{"compound": "tetragonal Mg₃BN₃ (magnesium boron nitride)", "space_group": "No. 123", "system": "ε_[001] = +2.4%, uniaxial", "method": "PET-OMat-S (machine-learned potential)", "orientation-averaged phonon thermal conductivity at 300 K [W m-1 K-1]": 12.87, "in-plane (⊥ c) lattice thermal conductivity at 300 K [W m-1 K-1]": 14.98, "lattice thermal conductivity parallel to c (300 K) [W m-1 K-1]": 8.630, "mean κ_lat of the monoisotopic crystal at T = 300 K [W m-1 K-1]": 13.21}
{"compound": "zinc-blende magnesium selenide", "space_group": "No. 216", "method": "PET-MAD-S 1.6 (machine-learned potential)", "orientation-averaged phonon thermal conductivity at 300 K [W m-1 K-1]": 24.23, "mean κ_lat of the monoisotopic crystal at T = 300 K [W m-1 K-1]": 27.04}
{"compound": "rhombohedral KNbO3", "space_group": "R3m", "experimental value": "KNbO3 (orthorhombic, Amm2): thermal conductivity 4 W/(m K)", "method": "PBEsol", "orientation-averaged phonon thermal conductivity at 300 K [W m-1 K-1]": 8.418, "in-plane (⊥ c) lattice thermal conductivity at 300 K [W m-1 K-1]": 8.551, "lattice thermal conductivity parallel to c (300 K) [W m-1 K-1]": 8.152, "mean κ_lat of the monoisotopic crystal at T = 300 K [W m-1 K-1]": 8.463}
{"compound": "cubic Hf3N4", "space_group": "I-43d", "method": "PET-OMat-S (machine-learned potential)", "orientation-averaged phonon thermal conductivity at 300 K [W m-1 K-1]": 7.633, "mean κ_lat of the monoisotopic crystal at T = 300 K [W m-1 K-1]": 7.668}
{"compound": "trigonal ordered Mg₀.₅Zn₀.₅O", "space_group": "No. 156", "system": "1/1 SL", "method": "r2SCAN", "orientation-averaged phonon thermal conductivity at 300 K [W m-1 K-1]": 44.83, "in-plane (⊥ c) lattice thermal conductivity at 300 K [W m-1 K-1]": 49.72, "lattice thermal conductivity parallel to c (300 K) [W m-1 K-1]": 35.03, "mean κ_lat of the monoisotopic crystal at T = 300 K [W m-1 K-1]": 48.94}
{"compound": "rhombohedral Zn₃S₂Se", "space_group": "No. 160", "method": "PET-OMat-S (machine-learned potential)", "orientation-averaged phonon thermal conductivity at 300 K [W m-1 K-1]": 11.68, "in-plane (⊥ c) lattice thermal conductivity at 300 K [W m-1 K-1]": 12.78, "lattice thermal conductivity parallel to c (300 K) [W m-1 K-1]": 9.494, "mean κ_lat of the monoisotopic crystal at T = 300 K [W m-1 K-1]": 12.11}
{"compound": "layered perovskite potassium tetrafluorozincate", "method": "r2SCAN", "orientation-averaged phonon thermal conductivity at 300 K [W m-1 K-1]": 2.106, "in-plane (⊥ c) lattice thermal conductivity at 300 K [W m-1 K-1]": 2.379, "lattice thermal conductivity parallel to c (300 K) [W m-1 K-1]": 1.560, "mean κ_lat of the monoisotopic crystal at T = 300 K [W m-1 K-1]": 2.110}
{"compound": "tetragonal MgZn₂SSe₂", "space_group": "No. 119", "system": "(100) biaxial strain, ε = +1%", "method": "r2SCAN", "orientation-averaged phonon thermal conductivity at 300 K [W m-1 K-1]": 12.69, "in-plane (⊥ c) lattice thermal conductivity at 300 K [W m-1 K-1]": 14.42, "mean κ_lat of the monoisotopic crystal at T = 300 K [W m-1 K-1]": 13.27}
{"compound": "NbV3Fe4Sb4", "space_group": "P-43m", "method": "PET-OMat-S (machine-learned potential)", "orientation-averaged phonon thermal conductivity at 300 K [W m-1 K-1]": 14.66, "mean κ_lat of the monoisotopic crystal at T = 300 K [W m-1 K-1]": 14.74}
{"compound": "orthorhombic B₂AsP", "space_group": "No. 26", "method": "r2SCAN", "orientation-averaged phonon thermal conductivity at 300 K [W m-1 K-1]": 284.6, "mean κ_lat of the monoisotopic crystal at T = 300 K [W m-1 K-1]": 299.4}
{"compound": "2H-silver aluminate", "method": "PET-OMAD-S (machine-learned potential)", "orientation-averaged phonon thermal conductivity at 300 K [W m-1 K-1]": 39.16, "in-plane (⊥ c) lattice thermal conductivity at 300 K [W m-1 K-1]": 42.20, "lattice thermal conductivity parallel to c (300 K) [W m-1 K-1]": 33.06, "mean κ_lat of the monoisotopic crystal at T = 300 K [W m-1 K-1]": 39.61}
{"compound": "trigonal ordered Zn₀.₅Cd₀.₅Se", "space_group": "No. 156", "system": "2/2 SL", "method": "PBEsol", "orientation-averaged phonon thermal conductivity at 300 K [W m-1 K-1]": 4.518, "in-plane (⊥ c) lattice thermal conductivity at 300 K [W m-1 K-1]": 4.772, "lattice thermal conductivity parallel to c (300 K) [W m-1 K-1]": 4.008, "mean κ_lat of the monoisotopic crystal at T = 300 K [W m-1 K-1]": 4.623}
{"compound": "GaAl2P3", "space_group": "Imm2", "method": "PET-MAD-S 1.6 (machine-learned potential)", "orientation-averaged phonon thermal conductivity at 300 K [W m-1 K-1]": 42.49, "mean κ_lat of the monoisotopic crystal at T = 300 K [W m-1 K-1]": 43.53}
{"compound": "rhombohedral ZnHg₃SeTe₃", "space_group": "No. 160", "method": "r2SCAN", "remark": "doubtful", "orientation-averaged phonon thermal conductivity at 300 K [W m-1 K-1]": 0.386, "mean κ_lat of the monoisotopic crystal at T = 300 K [W m-1 K-1]": 0.386}
{"compound": "cubic ordered ZnSe₀.₇₅S₀.₂₅", "space_group": "No. 215", "method": "PBEsol", "orientation-averaged phonon thermal conductivity at 300 K [W m-1 K-1]": 17.21, "mean κ_lat of the monoisotopic crystal at T = 300 K [W m-1 K-1]": 17.92}
{"compound": "magnesite (MgCO3)", "space_group": "R-3c", "experimental value": "thermal conductivity 5.83 W/(m K) (magnesite, polycrystal, 298 K), thermal conductivity 7.32 W/(m K) (polycrystal, 99% dense, 308 K, steady state), thermal conductivity 5.83 W/(m K) (magnesite, polycrystal, 298 K, average over crystal orientations)", "method": "PET-OMat-S+D3(BJ) (machine-learned potential)", "orientation-averaged phonon thermal conductivity at 300 K [W m-1 K-1]": 16.70, "in-plane (⊥ c) lattice thermal conductivity at 300 K [W m-1 K-1]": 16.69, "lattice thermal conductivity parallel to c (300 K) [W m-1 K-1]": 16.71, "mean κ_lat of the monoisotopic crystal at T = 300 K [W m-1 K-1]": 17.08}
{"compound": "tetragonal Al₆P₅As", "space_group": "No. 115", "system": "ε_[001] = +1.6%, uniaxial", "method": "PET-MAD-S 1.6 (machine-learned potential)", "orientation-averaged phonon thermal conductivity at 300 K [W m-1 K-1]": 55.52, "in-plane (⊥ c) lattice thermal conductivity at 300 K [W m-1 K-1]": 65.17, "lattice thermal conductivity parallel to c (300 K) [W m-1 K-1]": 36.21, "mean κ_lat of the monoisotopic crystal at T = 300 K [W m-1 K-1]": 55.52}
{"compound": "4H-zinc sulfide", "system": "ε_[112̄0] = -1.2%, uniaxial", "experimental value": "ZnS (cubic, F-43m): thermal conductivity 27 W/(m K) (single crystal, undoped); unstrained ZnS (wurtzite, P63mc): thermal conductivity 27 W/(m K) (in the basal plane); unstrained ZnS (zincblende, F-43m): thermal conductivity 26.4 W/(m K) (273 K, natural mineral)", "method": "PET-OMat-S (machine-learned potential)", "orientation-averaged phonon thermal conductivity at 300 K [W m-1 K-1]": 27.28, "in-plane (⊥ c) lattice thermal conductivity at 300 K [W m-1 K-1]": 28.41, "lattice thermal conductivity parallel to c (300 K) [W m-1 K-1]": 25.03, "mean κ_lat of the monoisotopic crystal at T = 300 K [W m-1 K-1]": 29.53}
{"compound": "chalcopyrite zinc silicon phosphide", "method": "PET-OMAD-S (machine-learned potential)", "orientation-averaged phonon thermal conductivity at 300 K [W m-1 K-1]": 28.79, "in-plane (⊥ c) lattice thermal conductivity at 300 K [W m-1 K-1]": 28.63, "lattice thermal conductivity parallel to c (300 K) [W m-1 K-1]": 29.11, "mean κ_lat of the monoisotopic crystal at T = 300 K [W m-1 K-1]": 29.88}
{"compound": "tetragonal CaF₂ (calcium fluoride)", "space_group": "No. 136", "experimental value": "CaF2 (Fm-3m): thermal conductivity 10 W/(m K) (295 K); CaF2 (cubic, Fm-3m): thermal conductivity 9.71 W/(m K) (single crystal, 309 K); CaF2 (phase not stated): thermal conductivity 9.7 W/(m K) (298 K, undoped)", "method": "PET-OMat-S (machine-learned potential)", "orientation-averaged phonon thermal conductivity at 300 K [W m-1 K-1]": 10.16, "in-plane (⊥ c) lattice thermal conductivity at 300 K [W m-1 K-1]": 8.431, "lattice thermal conductivity parallel to c (300 K) [W m-1 K-1]": 13.63, "mean κ_lat of the monoisotopic crystal at T = 300 K [W m-1 K-1]": 10.21}
{"compound": "tetragonal ordered Si₀.₅Ge₀.₅O₂", "space_group": "No. 82", "system": "1/1 SL", "method": "PBEsol", "orientation-averaged phonon thermal conductivity at 300 K [W m-1 K-1]": 12.10, "in-plane (⊥ c) lattice thermal conductivity at 300 K [W m-1 K-1]": 13.56, "lattice thermal conductivity parallel to c (300 K) [W m-1 K-1]": 9.176, "mean κ_lat of the monoisotopic crystal at T = 300 K [W m-1 K-1]": 12.21}
{"compound": "orthorhombic ordered In₀.₂₅Ga₀.₇₅As", "space_group": "No. 25", "method": "PET-OMat-S (machine-learned potential)", "orientation-averaged phonon thermal conductivity at 300 K [W m-1 K-1]": 16.19, "mean κ_lat of the monoisotopic crystal at T = 300 K [W m-1 K-1]": 16.30}
{"compound": "tetragonal ordered In₀.₅Ga₀.₅Sb", "space_group": "No. 115", "system": "2/2 SL", "experimental value": "In0.5Ga0.5Sb (alloy, F-43m): thermal conductivity 0.053 W/(cm K), or 5.3 W/(m K) (polycrystal, 300 K)", "method": "PET-OMAD-S+D3(BJ) (machine-learned potential)", "orientation-averaged phonon thermal conductivity at 300 K [W m-1 K-1]": 6.792, "in-plane (⊥ c) lattice thermal conductivity at 300 K [W m-1 K-1]": 7.537, "lattice thermal conductivity parallel to c (300 K) [W m-1 K-1]": 5.302, "mean κ_lat of the monoisotopic crystal at T = 300 K [W m-1 K-1]": 6.837}
{"compound": "tetragonal ordered Cs₀.₅Rb₀.₅Br", "space_group": "No. 123", "method": "PET-MAD-S 1.6+D3(BJ) (machine-learned potential)", "orientation-averaged phonon thermal conductivity at 300 K [W m-1 K-1]": 0.910, "in-plane (⊥ c) lattice thermal conductivity at 300 K [W m-1 K-1]": 0.961, "lattice thermal conductivity parallel to c (300 K) [W m-1 K-1]": 0.809, "mean κ_lat of the monoisotopic crystal at T = 300 K [W m-1 K-1]": 0.913}